Computed values

1. BaLaZn2Ga2 (P-3m1): HSE03 computed band gap 0.00 eV
2. PtTe (R-3m), +2.4% axial strain in the [1-100] direction: rev-vdW-DF2 volume 24.1 Å³ per atom [expt.: unstrained PtTe (R-3m): volume = 22.65 Å³/atom (diffraction)]
3. NaLiSrSiO4 (I-4): MACE-MPA-0 (machine-learned potential) formation energy -2.70 eV per atom
4. SbNO (Cc): HSE06 volume 20.8 Å³ per atom
5. Ta2C (P-31m): r²SCAN resistivity at 300 K 30.9 μΩ cm [expt.: Ta2C (hexagonal L'3 type, P63/mmc): resistivity = 80 μΩ cm]
6. FrLiHgTe2 (I-4m2): r²SCAN (remark: doubtful) static dielectric constant 13.5
7. W2TiC2Si (Amm2): r²SCAN density of states within about 0.2 eV of the Fermi level 0.621 states/eV per atom, Drude plasma energy (mean over directions) 3.415 eV, resistivity times mean free path, ρλ (mean over directions) 13.98 10⁻¹⁶ Ω m²
8. In2GaAsPSb (P1): PET-OMAD-S (machine-learned potential) volume 27.2 Å³ per atom
9. Ba2Te2SeS (P1), +2.4% biaxial strain in the (001) plane: PBEsol energy relative to the unstrained cell 6.365 meV/atom, mean in-plane stress, positive in tension 1.173 GPa
10. Sn4CGe3 (Amm2): PET-OMAD-S (machine-learned potential) formation energy 0.48 eV per atom
11. Sr2CaMgZn2N4 (Amm2): HSE06 formation energy -0.42 eV per atom
12. AlAsTe2 (R3m): PET-OMAD-S (machine-learned potential) volume 25.3 Å³ per atom
13. PtNiSi (P3m1), +3.6% axial strain in the [1-100] direction: WC density of states within about 0.2 eV of the Fermi level 0.407 states/eV per atom
14. BaSr2CaS4 (P2/m): LDA (remark: doubtful: it includes the strain energy of another functional's geometry) formation energy -2.24 eV per atom
15. Sr2ZnO2Br2 (C2/m): HSE06+BSE refractive index at 589 nm with excitons 2.069
16. BaLaCu2Sn2 (P-3m1): PBEsol elastic constant C33 57.95 GPa, elastic constant C44 25.43 GPa, Drude plasma energy (mean over directions) 2.708 eV, Drude plasma energy (in the basal plane) 2.987 eV, Drude plasma energy (along c) 2.037 eV, resistivity times mean free path, ρλ (mean over directions) 31.14 10⁻¹⁶ Ω m²
17. Zr3Ru6SnGe2 (Immm): PET-OMat-S (machine-learned potential) bulk modulus 198 GPa
18. D022 TaPd3 (I4/mmm), +2.4% uniaxial strain along [100]: EAM (force field) (remark: without LO-TO splitting) highest zone-center phonon frequency 193 cm⁻¹
19. TaNb4 (I4/m): PET-MAD-S 1.6 (machine-learned potential) formation energy 0.00 eV per atom
20. Zr3O (R-3c), in the unit cell of Zr3N: PBEsol (remark: doubtful) resistivity from phonons at 300 K (in the basal plane) 82.91 μΩ cm, resistivity from phonons at 300 K (along c) 37.30 μΩ cm, electron-phonon coupling constant λ 0.221, electrons' mean free path at 300 K 5.707 nm
21. NaLi2BiBr6 (R-3): r2SCAN+D3(BJ)-ATM volume 28.3 Å³ per atom
22. YLu2F3Br6 (C2/m), +1% uniaxial strain along [001]: rVV10 lowest optical phonon at the zone centre (negative if imaginary) 39.61 cm⁻¹
23. CsRbK2ZnSb2 (R3m): r2SCAN+D4 hole mass (harmonic mean over directions) 1.475 m_e
24. SrScAgSe3 (Cmcm): r2SCAN+D3(BJ) computed smallest direct gap 1.445 eV
25. Cu2GeSSe2 (Cmc2_1), +2.4% biaxial (010) strain at constant perpendicular cell length: HSE06 computed smallest direct gap 0.912 eV, energy relative to the unstrained cell 10.99 meV/atom, mean in-plane stress, positive in tension 3.337 GPa
26. ScHf2N (Cmmm): r²SCAN resistivity at 300 K 28.5 μΩ cm
27. MoN2 (P-6m2), at 16 GPa: DD-RSH-CAM computed smallest direct gap 1.763 eV
28. Mg2HgN2 (I4/mmm): PBEsol+D3(BJ) volume 12.4 Å³ per atom
29. Sn2Ge2SSe3 (Pm), +2% biaxial strain in the (001) plane: r2SCAN+rVV10 (remark: without LO-TO splitting) highest zone-center phonon frequency 262 cm⁻¹
30. Al3InN2PAs (P1): r²SCAN computed band gap 1.60 eV
31. SrCaTi2N4 (P4mm): DD-RSH-CAM computed smallest direct gap 2.180 eV
32. VWAuPt (Pmmm): PET-OMat-S (machine-learned potential) volume 15.4 Å³ per atom